formula, space group, case, method, remark, result, measured
SbFeO3, "R3c, no. 161", -, PBE, -, hole effective mass (harmonic mean over directions) 4.808 m_0; highest spin moment of any atom 3.683 μ_B, -
YSc2N3, I4/mmm, -, PET-MAD-S 1.6 (machine-learned potential), -, V/N 12.5 Å^3/atom, -
Hf2MoN3, "I4/mmm, no. 139", -, r²SCAN, doubtful: it includes the strain energy of another functional's geometry, formation enthalpy -1.47 eV/atom, -
CuPt-ordered Ga2PAs, -, +1.5% (0001) biaxial strain, GLLB-SC, -, effective mass of electrons 0.07 m_0, -
Au4InBi, R3, +1.5% uniaxial strain along [0001], LDA, -, lowest zone-centre optic mode frequency (negative when imaginary) -27.48 1/cm, -
Ag4FCl3, "P4/mmm, no. 123", +1% (110) biaxial strain, GFN1-xTB (tight binding), -, V/N 20.4 Å^3/atom, -
wurtzite AlAs, P63mc, -, PBEsol, -, V/N 23.0 Å^3/atom, AlAs (F-43m): volume 22.67 Å³/atom (diffraction)
anti-litharge CuI, -, uniaxial [110] strain of +2%, r2SCAN+rVV10, without LO-TO splitting, ω_max(Γ) 149 1/cm, "unstrained CuI (F-43m): highest zone-centre phonon 133 cm⁻¹ (single crystal, 80 K, Raman)"
BaSrZr2O6, "P4/mmm, no. 123", sheared by +2.25% between the [100] and [001] axes, PBEsol, -, effective mass of electrons 0.49 m_0, -
orthorhombic LaTaO4, -, +3% (001) biaxial strain, PBE, -, V/N 14.6 Å^3/atom, unstrained LaTaO4 (Cmc21): volume 13.63 Å³/atom (diffraction)
NbMoN2, "P-3m1, no. 164", "P-3m1 site ordering, fraction of unlike pairs = 62%", rev-vdW-DF2, -, density of states within about 0.4 eV of the Fermi energy 0.430 states/eV per atom, -
B20 NiSi, P213, -, SevenNet-l3i5 (machine-learned potential), -, V/N 11.5 Å^3/atom, NiSi (Pnma): volume 12.09 Å³/atom (diffraction)